First-principles data

1. MgTe in Fm-3m, started as P3121: PBE+D3 volume 25.9 Å3/atom [experiment: MgTe (P63mc): volume 32.42 Å³/atom (diffraction)]
2. PtNi3SiGe3 in Pm: DFT (r2SCAN) volumetric mass density 9.305 g/cm3, average distance from each atom to its closest neighbor 2.354 Å, length of lattice vector a 5.368 Å, lattice constant b 3.481 Å, c lattice constant 5.894 Å, β angle of the conventional unit cell 90.11 deg
3. L21 AlCo₂V: MACE-MPA-0 (machine-learned potential) lowest zone-center optical phonon frequency (negative if imaginary) 195.2 cm-1
4. MoN₃Zr₂ in P3̄m1, trigonal: DFT (PBEsol) volume 11.1 Å3/atom
5. alpha-OSn in P4/nmm, tetragonal, initial symmetry P4/nmm: DFT (r2SCAN) (remark: doubtful: it includes the strain energy of another functional's geometry) energy difference ΔE with respect to the Cmc21 phase -153.0 meV atom⁻¹
6. Sc3InN4 in C2/m, +2% biaxial strain in the (001) plane: DFT (PBEsol) distance from indium to the furthest atom in its first coordination sphere 2.366 Å, relative change in the (001) interplanar spacing -1.230 %
7. CuNi₂O₄ in Fd3̄m, cubic: RPBE (remark: doubtful) density of states within about 0.4 eV of the Fermi energy 0.519 states/eV per atom, near-EF spin polarization 66.18 %
8. B₂CNi₂Y in I4/mmm, tetragonal, at 15 gigapascals: DFT (PBE) length of lattice vector a 3.460 Å, c lattice constant 10.16 Å, volumetric mass density 6.547 g/cm3, average distance from each atom to its closest neighbor 1.822 Å, shortest C nearest-neighbour distance 1.472 Å, distance from carbon to the furthest atom in its first coordination sphere 1.472 Å [experiment: B2CNi2Y (body-centered tetragonal, I4/mmm) at ambient pressure: a = 3.53, c = 10.57 Å (single crystal, x-ray diffraction)]
9. GeO₆Si₂ in C222, orthorhombic, under biaxial strain of -0.8% in the (001) plane: PET-MAD-S 1.6 (machine-learned potential) E_strained − E_unstrained 0.711 meV atom⁻¹, average in-plane stress (tensile positive) -0.978 GPa
10. Hg₃Se₃SnTe in P4mm, tetragonal: rev-vdW-DF2 density of states within about 0.2 eV of the Fermi energy 0.358 states/eV per atom
11. HgPbSe₂ in P3m1, trigonal: DFT (PBE) volumetric mass density 6.636 g/cm3, average distance from each atom to its closest neighbor 2.778 Å, length of lattice vector a 4.445 Å, c lattice constant 8.272 Å, avg. NN distance at the Pb site (4 neighbors) 2.998 Å
12. ordered InTe₀.₅Se₀.₅ in P6̄m2, hexagonal: hybrid DFT (HSE06) calculated band-gap energy 0.70 eV
13. AlN₂OTa in C2/m, monoclinic, under biaxial strain of +0.8% in the (001) plane: DFT (PBEsol) hole conductivity effective mass (directional harmonic mean) 0.816 mₑ, E_strained − E_unstrained 1.989 meV atom⁻¹, average in-plane stress (tensile positive) 3.578 GPa
14. IMgScSe₂ in I4̄m2, tetragonal: DFT (PBEsol) θD from elastic constants 192.5 K
15. AlAs₃GaIn in Cm, monoclinic: PBEsol+D3 hole conductivity effective mass (directional harmonic mean) 0.111 mₑ
16. ordered Hf₀.₅Ti₀.₅Br₄ in P2, monoclinic: DFT (PBE) (remark: doubtful: it includes the strain energy of another functional's geometry) formation energy -1.44 eV per atom
17. BaF₄Zn in R3̄m, rhombohedral, at 10 gigapascals: PBE+D3(BJ) calculated band-gap energy 3.96 eV
18. Co3Ni2Si10 in C2/m, -1.2% biaxial strain in the (001) plane: DFT (PBE) length of lattice vector a 12.46 Å, lattice constant b 3.755 Å, c lattice constant 9.328 Å, volumetric mass density 4.975 g/cm3, average distance from each atom to its closest neighbor 2.301 Å, shortest Ni nearest-neighbour distance 2.315 Å
19. As₂Ga₂In₃P₃ in R3m, rhombohedral, at 3 gigapascals: DFT (PBEsol) length of lattice vector a 4.035 Å, c lattice constant 49.67 Å, volumetric mass density 5.169 g/cm3, average distance from each atom to its closest neighbor 2.455 Å, shortest In nearest-neighbour distance 2.492 Å, distance from indium to the furthest atom in its first coordination sphere 2.537 Å
20. GeSb₂SeTe₃, isolated sheet, biaxially strained in plane by +4%: DFT (PBEsol) (remark: without LO-TO splitting) maximum zone-center phonon frequency (no LO-TO splitting) 169 cm-1
21. ordered WS₁.₅Se₀.₅ in P3m1, trigonal, under biaxial strain of -0.5% in the (0001) plane: PBE+D3(BJ) calculated direct gap Eg,dir 1.510 eV
22. Hg₃MgS₆Zn₂ in P3m1, trigonal: PET-MAD-S 1.6 (machine-learned potential) formation energy -0.70 eV per atom
23. ordered Sn₀.₅Ge₀.₂₅Si₀.₂₅ in P3m1, trigonal: WC calculated band-gap energy 0.00 eV
24. BeGeP₂ in I4̄2d, tetragonal, uniaxial strain ∥ [001]: -1.5%: SCAN volume 17.4 Å3/atom
25. O₂Zr in P4₂/nmc, tetragonal, uniaxial strain ∥ [001]: +0.5%: DFT (PBE) volume 11.5 Å3/atom [experiment: unstrained O2Zr (P42/nmc): volume 11.13 Å³/atom (diffraction)]
26. GaIn₂Sb₃ in I4̄m2, tetragonal: DFT (PBEsol) Hill shear modulus 22.55 GPa, Hill Young's modulus EH 57.99 GPa, elastic tensor component C11 78.48 GPa, elastic tensor component C12 21.85 GPa, elastic tensor component C13 34.85 GPa, elastic tensor component C33 66.12 GPa
27. O₆Si₂Ti in C222, orthorhombic, C222-type order, 67% pairs of dissimilar atoms: rigid-ion Morse (force field) volume 15.5 Å3/atom
28. MgO₃Zn₂ in C2/m, monoclinic, under biaxial strain of +1.5% in the (001) plane: DFT (PBEsol) distance from oxygen to the furthest atom in its first coordination sphere 2.164 Å, relative change in the (001) interplanar spacing -1.056 %
29. ordered In₀.₈Ga₀.₂Sb in Cm, monoclinic, under biaxial strain of +2.4% in the (001) plane: SevenNet-l3i5 (machine-learned potential) E_strained − E_unstrained 6.252 meV atom⁻¹, average in-plane stress (tensile positive) 1.179 GPa
30. AlO₆Sc₂Y in P6̄m2, hexagonal: DFT (PBEsol) formation energy -3.28 eV per atom
31. Hf3ZrO8 in Amm2, +1.6% uniaxial strain along [100]: DFT (PBEsol) distance from zirconium to the furthest atom in its first coordination sphere 2.094 Å, average Poisson strain -0.526 %
32. Al₂CuRh in P4/mmm, tetragonal: DFT (PBEsol) density of states within about 0.2 eV of the Fermi energy 0.293 states/eV per atom, mean magnitude of the group velocity on the Fermi surface 7.180 10⁵ m/s, Hill shear modulus 72.68 GPa, Hill Young's modulus EH 190.3 GPa, elastic tensor component C11 228.1 GPa, elastic tensor component C12 132.2 GPa